We ran PBEsol on Ti₂TaRu₃ intermetallic in P4/mmm (remark: without LO-TO splitting) and found that its highest-frequency Γ mode without LO–TO splitting is 311 cm⁻¹.
We ran r2SCAN on zirconium hafnium nitride (Zr₂HfN₃) in P3̄m1 (remark: without LO-TO splitting) and found that its highest-frequency Γ mode without LO–TO splitting is 518 cm⁻¹.
Experiment gives unstrained SiC (3-layer polytype, F-43m) a highest zone-centre phonon of 795 cm⁻¹ (Raman). When SiC in P6̄m2 (-1.5% biaxial strain in (0001), no Poisson relaxation) is calculated with LDA (remark: without LO-TO splitting), the highest-frequency Γ mode without LO–TO splitting is 1081 cm⁻¹.
In experiments on RuTe2 (Pa-3), the highest zone-centre phonon is 247 cm⁻¹ (single crystal, 80 K, far-infrared reflectance peak). When ruthenium telluride (RuTe₂) in Pa3̄ is calculated with PBEsol (remark: without LO-TO splitting), the highest-frequency Γ mode without LO–TO splitting is 235 cm⁻¹.
Measurements on MoP (P-6m2) at ambient pressure find a highest zone-centre phonon of 409 cm⁻¹ (single crystal, Raman at room temperature). We ran PET-OMAD-S (machine-learned potential) on MoP in P-6m2 (at 4 GPa) (remark: without LO-TO splitting) and found that its highest-frequency Γ mode without LO–TO splitting is 411 cm⁻¹.
When unstrained ZnS (F-43m) is measured, the highest zone-centre phonon is 277 cm⁻¹ (Raman scattering at room temperature). We ran PBEsol on cubic ZnS (uniaxial [001] strain of -1.5%) (remark: without LO-TO splitting) and found that its highest-frequency Γ mode without LO–TO splitting is 283 cm⁻¹.
When C14 SrMg2 in P63/mmc is calculated with PET-OMAD-S (machine-learned potential) (remark: without LO-TO splitting), the highest-frequency Γ mode without LO–TO splitting is 236 cm⁻¹.
When AuAg₂In intermetallic in P3m1 is calculated with PET-OMat-S (machine-learned potential) (remark: doubtful: it relaxed to a cell whose proportions differ from the given one's by over 8%; without LO-TO splitting), the highest-frequency Γ mode without LO–TO splitting is 154 cm⁻¹.
We ran PBEsol on AlNi intermetallic in R3̄m (remark: without LO-TO splitting) and found that its highest-frequency Γ mode without LO–TO splitting is 356 cm⁻¹.
When hcp Lu (uniaxial [0001] strain of -2%) is calculated with PET-OMAD-S (machine-learned potential) (remark: without LO-TO splitting), the highest-frequency Γ mode without LO–TO splitting is 121 cm⁻¹.
As measured, LiCl (Fm-3m) has a highest zone-centre phonon of 201 cm⁻¹ (film, far-infrared transmission). We ran PBEsol on rock-salt LiCl in Fm-3m (at 7.5 GPa) (remark: without LO-TO splitting) and found that its highest-frequency Γ mode without LO–TO splitting is 313 cm⁻¹.
We ran PET-OMAD-S (machine-learned potential) on ε-HfH₂ in I4/mmm (remark: without LO-TO splitting) and found that its highest-frequency Γ mode without LO–TO splitting is 1359 cm⁻¹.
Experimentally, unstrained AlP (F-43m) has a zone-centre TO phonon of 54.6 meV (300 K). When cubic AlP (uniaxial [001] strain of +1%) is calculated with PBEsol (remark: without LO-TO splitting), the highest-frequency Γ mode without LO–TO splitting is 434 cm⁻¹.
When D022 TiAl₃ is calculated with PBEsol (remark: without LO-TO splitting), the highest-frequency Γ mode without LO–TO splitting is 350 cm⁻¹.
We ran WC on KTiS2 in P-3m1 (remark: without LO-TO splitting) and found that its highest-frequency Γ mode without LO–TO splitting is 397 cm⁻¹.
When BeTe (F-43m) is measured, the highest zone-centre phonon is 461 cm⁻¹ (film, Raman scattering). When wurtzite BeTe is calculated with PBEsol (remark: without LO-TO splitting), the highest-frequency Γ mode without LO–TO splitting is 511 cm⁻¹.
We ran PBEsol on aluminum gallium nitride (Al₂GaN₃) in Immm (remark: without LO-TO splitting) and found that its highest-frequency Γ mode without LO–TO splitting is 645 cm⁻¹.
We ran PET-OMat-S (machine-learned potential) on Nb₃CN₂ in I4/mmm (remark: without LO-TO splitting) and found that its highest-frequency Γ mode without LO–TO splitting is 659 cm⁻¹.
As measured, unstrained Mg2Sn (antifluorite, Fm-3m) has a highest zone-centre phonon of 221 cm⁻¹ (ceramic, 300 K, Raman spectroscopy). When antifluorite Mg2Sn in Fm-3m (+1.5% biaxial strain in the (001) plane) is calculated with r2SCAN (remark: without LO-TO splitting), the highest-frequency Γ mode without LO–TO splitting is 228 cm⁻¹.
When antifluorite Na2S in Fm-3m (at 8 GPa) is calculated with PBEsol (remark: without LO-TO splitting), the highest-frequency Γ mode without LO–TO splitting is 288 cm⁻¹.
We ran PBEsol on indium gallium nitride (In₂GaN₃) in P3̄m1 (+3% biaxial strain in (0001), no Poisson relaxation) (remark: without LO-TO splitting) and found that its highest-frequency Γ mode without LO–TO splitting is 505 cm⁻¹.
We ran PBEsol on TlGaPAs in R3m (remark: without LO-TO splitting) and found that its highest-frequency Γ mode without LO–TO splitting is 331 cm⁻¹.
We ran LDA on fluorite-type CoSi2 in Fm-3m (remark: without LO-TO splitting) and found that its highest-frequency Γ mode without LO–TO splitting is 348 cm⁻¹.
When hafnium tin sulfide (HfSnS₄) in I4̄ is calculated with PET-OMAD-S (machine-learned potential) (remark: without LO-TO splitting), the highest-frequency Γ mode without LO–TO splitting is 375 cm⁻¹.